Calculations on YSc$_2$GaN$_4$ (Pmm2) with HSE yield a calculated lowest direct band-gap energy E$_{dir}$ of 3.732 eV.

With HSE, we obtain for Ag6Zn (C2/m) a volume of 17 Å³ per atom.

Calculations on Al$_3$NP$_2$ (P3m1) (at 5 GPa) with r²SCAN (remark: without LO-TO splitting) yield a highest phonon wavenumber at q = 0 (without LO–TO splitting) of 718 cm-1.

With HSE, we obtain for NaAgCdGeSe$_4$ (I-4) a volume of 28 Å³ per atom.

With PET-OMAD-S (machine-learned potential), we obtain for Ta$_4$NbW (C2/m) (-0.8% biaxial strain in the (010) plane) a volume of 17 Å³ per atom.

With GGA-PBEsol, we obtain for Sn$_4$Ge$_7$Si (P3m1) a volume of 26 Å³ per atom.

With GGA-PBEsol, we obtain for YbNi$_4$Cd (F-43m) (-2% biaxial strain in the (111) plane) a calculated band-gap energy of 0.0 eV.

Calculations on CdZn$_3$Te$_4$ (R3m) with TM yield a calculated band-gap energy of 1.2 eV.

With revTPSS, we obtain for MgCd$_2$Ir$_2$Ag (I4mm) an electronic DOS in a window of about ±0.4 eV centered on the Fermi energy of 0.483 states/eV per atom.

With HSE, we obtain for Ti$_3$Zn (Pm-3n) a lowest q = 0 optical phonon frequency ν$_{opt}$ (minus sign if imaginary) of 122.7 cm-1.

With PBEsol0, we obtain for HgB$_2$C$_8$N$_8$ (P-3m1) (+3% biaxial strain in the (0001) plane) a calculated lowest direct band-gap energy E$_{dir}$ of 7.284 eV.

With GGA-PBEsol, we obtain for In$_4$HfO$_8$ (C2/m) (remark: doubtful) a hole eff. mass (directional harmonic avg.) of 4.074 mₑ.

With HSE, we obtain for AgCr$_4$NiSe$_8$ (F-43m) (remark: doubtful) a calculated band-gap energy of 0.0 eV.

With mBEEF, we obtain for ScZnGaIn (Pmmm) a volume of 19 Å³ per atom.

With r²SCAN, we obtain for LiMgSc$_2$Pt$_2$ (P-1) a calculated band-gap energy of 0.0 eV.

With SevenNet-0 (machine-learned potential), we obtain for MoNbW2C2 (Pm) a compression modulus of 259 GPa.

With HSE, we obtain for RuCuAl$_4$ (P4/mcc) (remark: doubtful; without LO-TO splitting) a highest phonon wavenumber at q = 0 (without LO–TO splitting) of 413 cm-1.

With vdW-DF3-opt1, we obtain for Rb2ScGaBr6 (R-3) a volume of 33 Å³ per atom.

Calculations on Hf$_2$N$_2$Se (P6$_3$/mmc) with HSE yield a calculated lowest direct band-gap energy E$_{dir}$ of 2.832 eV.

With r²SCAN, we obtain for Sc$_2$InN$_3$ (I4/mmm) (at 20 GPa) a volume of 11 Å³ per atom.

Calculations on Y$_4$SeO$_3$F$_4$ (I4mm) with GGA-PBEsol yield a maximum zone-centre phonon frequency ω$_{max}$ of the modelled cell of 488.9 cm-1.

Calculations on YPd2Si2 (I4/mmm) with LDA yield an enthalpy of formation of -1.0 eV per atom.

Calculations on Mo$_6$BGe$_2$ (P-31m) with MS-PBEl yield an enthalpy of formation of 0.2 eV per atom.

Experiment gives unstrained SiO2 (C2/c) a volume of 12.67 Å³/atom (298 K, diffraction). Calculations on moganite (SiO2) (C2/c) (+1.5% biaxial strain in the (100) plane) with TM yield a volume of 12 Å³ per atom.

With HSE, we obtain for MoRu$_2$Ni (P-6m2) a compression modulus of 280 GPa.

With GGA-PBEsol, we obtain for Y4Co4SiGe3 (I4mm) an electronic DOS in a window of about ±0.4 eV centered on the Fermi energy of 0.897 states/eV per atom, a polycrystalline shear modulus in the Voigt-Reuss-Hill approximation of 58.75 GPa, a VRH Young's modulus of 148.2 GPa, a maximum zone-centre phonon frequency ω$_{max}$ of the modelled cell of 354.1 cm-1, a mixing enthalpy with respect to P4/nmm YCoSi and P4/nmm YCoGe of 0.839 meV atom⁻¹ and a Poisson's ratio ν$_H$ in the Hill approximation of 0.262.

With r²SCAN+rVV10, we obtain for CaZr2TeO8 (Cmmm) an enthalpy of formation of -2.9 eV per atom.

With HSE, we obtain for RuLaBa2O6 (R-3, no. 148) (uniaxial strain ∥ [11-20]: +1%) (remark: not the ground state) a calculated band-gap energy of 2.2 eV.

With PET-OMat-S (machine-learned potential), we obtain for In$_2$Al$_3$As$_3$Sb$_2$ (Imm2) (remark: without LO-TO splitting) a highest phonon wavenumber at q = 0 (without LO–TO splitting) of 338 cm-1.

Calculations on MgZn$_5$S$_3$Se$_3$ (P3m1) with r²SCAN yield an a of 3.937 angstrom, a c-axis length of 19.38 angstrom, a mass per unit volume of 4.367 g/cm3 and a mean nearest-neighbour (NN) spacing of 2.375 angstrom.

Calculations on AgSr2LaSe4 (P2/m) with PET-OMat-S (machine-learned potential) yield a compression modulus of 45 GPa.

As measured, BaZrO3 (cubic perovskite, Pm-3m) has a smallest direct gap of 4.89 eV (UV-visible transmittance). Calculations on BaZrO$_3$ (barium zirconate) (R-3) with DD-r²SCANH yield a calculated lowest direct band-gap energy E$_{dir}$ of 7.041 eV.